{"formula": "Sr3HfTi2O9", "sg": "P4/mmm", "xc": "r2SCAN", "unit-cell parameter a [Å]": 3.994, "unit-cell parameter c [Å]": 11.89, "density [g cm⁻³]": 5.961, "mean distance to the closest neighbouring atom [Å]": 2.128}
{"formula": "W3MoSe4Te4", "sg": "Cm", "xc": "HSE06@PBE", "calculated direct gap E_g,dir [eV]": 1.323}
{"formula": "LaBN2", "sg": "P-1", "case": "-3% isotropic strain within the (010) plane", "xc": "PBEsol", "unit-cell parameter a [Å]": 6.355, "b-axis lattice constant [Å]": 6.897, "unit-cell parameter c [Å]": 7.523, "density [g cm⁻³]": 6.149, "mean distance to the closest neighbouring atom [Å]": 1.697, "min. La–1NN distance [Å]": 2.358, "lab value": "LaBN2 (P-1): a = 6.613, b = 6.87, c = 7.798 Å (diffraction, on the paper's own axes)"}
{"formula": "CoCu2Al3", "sg": "Fmm2", "xc": "PW91", "near-Fermi-level density of states (DOS, window half-width ≈ 0.2 eV) [states/eV per atom]": 0.488}
{"formula": "MgCdHF3", "sg": "Cmcm", "case": "3 GPa", "xc": "PBEsol", "unit-cell parameter a [Å]": 6.870, "b-axis lattice constant [Å]": 6.377, "unit-cell parameter c [Å]": 6.587, "density [g cm⁻³]": 4.482, "mean distance to the closest neighbouring atom [Å]": 1.880, "min. H–1NN distance [Å]": 1.760}
{"formula": "SnSi5", "sg": "P-3m1", "xc": "PBEsol", "mean atomic volume [Å³/atom]": 22.1}
{"formula": "In3PAs2", "sg": "Imm2", "xc": "LDA", "relative energy vs. the C2 ordering with 50% heteroatomic pairs [meV per atom]": 0.075}
{"formula": "KLaRu2Se6", "sg": "P4/mmm", "xc": "PBE", "net spin moment [μ_B/atom]": 0.20}
{"formula": "Hf2Ti2CrC5", "sg": "R-3m", "case": "+1% isotropic strain within the (0001) plane", "xc": "PET-OMat-S (machine-learned potential)", "mean atomic volume [Å³/atom]": 11.0}
{"formula": "LaNbO4", "sg": "Cmmm", "xc": "r2SCAN", "directional harmonic mean hole mass ⟨1/m_h*⟩⁻¹ [m_e]": 1.315}
{"formula": "NiSBr", "case": "2D slab, ε_xx = +6%, other strain components zero, x ∥ shortest lattice vector", "xc": "PET-OMat-S (machine-learned potential)", "ΔE vs. the undeformed cell [meV per atom]": 23.04, "σ_2D (uniaxial, tensile positive) [N/m]": 4.466}
{"formula": "SnPbO2", "sg": "P4mm", "case": "-4.5% biaxial strain in the (001) plane", "xc": "LDA", "remark": "without LO-TO splitting", "maximum zone-center phonon frequency (no LO-TO splitting) [cm⁻¹]": 527}
{"formula": "Ga2AlP2As", "sg": "P3m1", "xc": "PET-MAD-S 1.6 (machine-learned potential)", "bulk elastic modulus [GPa]": 74}
{"formula": "B2 CoAl", "sg": "Pm-3m", "case": "10 GPa", "xc": "PBE", "mean atomic volume [Å³/atom]": 11.0}
{"formula": "VHfS2Se2", "sg": "P-3m1", "xc": "PBE+D3(BJ)", "density [g cm⁻³]": 6.244, "mean distance to the closest neighbouring atom [Å]": 2.518, "unit-cell parameter a [Å]": 3.486, "unit-cell parameter c [Å]": 11.41, "average Hf-site bond length (6 nearest neighbors) [Å]": 2.627}
{"formula": "rock-salt TiC", "sg": "Fm-3m", "xc": "PET-OMAD-S (machine-learned potential)", "bulk elastic modulus [GPa]": 277, "lab value": "bulk modulus = 242.2 GPa (NaCl structure, from elastic constants)"}
{"formula": "HfZr3O8", "sg": "Pmm2", "case": "+1.5% biaxial strain in the (010) plane", "xc": "PBE", "unit-cell parameter a [Å]": 3.672, "b-axis lattice constant [Å]": 7.148, "unit-cell parameter c [Å]": 5.357, "density [g cm⁻³]": 6.852, "mean distance to the closest neighbouring atom [Å]": 2.067, "min. Hf–1NN distance [Å]": 2.058}
{"formula": "MgSeO4", "sg": "Cmcm", "case": "+3% isotropic strain within the (001) plane", "xc": "PET-MAD-S 1.6 (machine-learned potential)", "mean atomic volume [Å³/atom]": 12.6}
{"formula": "LiCu3", "sg": "I4/mmm", "xc": "r2SCAN", "near-Fermi-level density of states (DOS, window half-width ≈ 0.2 eV) [states/eV per atom]": 0.287, "Fermi velocity averaged over the Fermi surface [10⁵ m/s]": 9.305}
{"formula": "In2Ga2SeTe3", "sg": "Fmm2", "case": "6 GPa", "xc": "LAK", "mean atomic volume [Å³/atom]": 27.4}
{"formula": "Ni6BSi2", "sg": "P-62m", "xc": "LDA", "near-Fermi-level density of states (DOS, window half-width ≈ 0.2 eV) [states/eV per atom]": 0.431}
{"formula": "W2Re2S5Se3", "sg": "P3m1", "xc": "vdW-DF-cx", "calculated band-gap energy [eV]": 0.00}
{"formula": "NaNbO3", "sg": "R3m", "xc": "PW91", "mean atomic volume [Å³/atom]": 12.7, "lab value": "NaNbO3 (Pbcm): volume = 11.92 Å³/atom (diffraction)"}
{"formula": "Pb2MgMoO6", "sg": "I4/m", "xc": "PBE", "average electron effective mass [m_e]": 1.02}
{"formula": "W3GePb5", "sg": "Fmm2", "xc": "WC", "near-Fermi-level density of states (DOS, window half-width ≈ 0.2 eV) [states/eV per atom]": 0.686}
{"formula": "cubic Co3O4", "case": "(111) in-plane biaxial strain of +2.4%, no out-of-plane cell relaxation", "xc": "PW91", "largest local magnetic moment (spin contribution) [μ_B]": 2.313, "lab value": "unstrained Co3O4 (spinel, Fd-3m): ordered moment = 3.26 μB (powder, for Co, 4.2 K, neutron diffraction)"}
{"formula": "Ca3AsPO7", "sg": "I4mm", "xc": "PBE+D3(BJ)", "mean atomic volume [Å³/atom]": 12.0}
{"formula": "Hf2RuNi", "sg": "P4/mmm", "case": "+1% isotropic strain within the (001) plane", "xc": "PET-OMAD-S (machine-learned potential)", "ΔE vs. the undeformed cell [meV per atom]": 2.503, "mean in-plane normal stress in the tension-positive convention [GPa]": 2.417}
{"formula": "CdO", "case": "2D slab, isotropic in-plane strain of +1.2%", "xc": "rSCAN", "remark": "doubtful", "ΔE vs. the undeformed cell [meV per atom]": 6.659, "average in-plane stress (tensile positive) [N/m]": 1.768}
{"formula": "Mg", "sg": "Im-3m", "xc": "PBE", "near-Fermi-level density of states (DOS, window half-width ≈ 0.2 eV) [states/eV per atom]": 0.436, "Fermi velocity averaged over the Fermi surface [10⁵ m/s]": 11.39, "elastic stiffness coefficient c11 [GPa]": 34.08, "elastic stiffness coefficient c12 [GPa]": 36.38, "elastic stiffness coefficient c44 [GPa]": 30.64}
{"formula": "Mg3Sb2", "sg": "P-3m1", "case": "(11-20) in-plane biaxial strain of +1%, no out-of-plane cell relaxation", "xc": "PBEsol", "lowest zone-center optical phonon frequency (negative if imaginary) [cm⁻¹]": 72.96}
{"formula": "NiPt", "sg": "P-6m2", "xc": "PBEsol", "unit-cell parameter a [Å]": 2.682, "unit-cell parameter c [Å]": 4.185, "density [g cm⁻³]": 16.17, "mean distance to the closest neighbouring atom [Å]": 2.603, "min. Pt–1NN distance [Å]": 2.603, "longest Pt bond length in the first coordination shell [Å]": 2.682}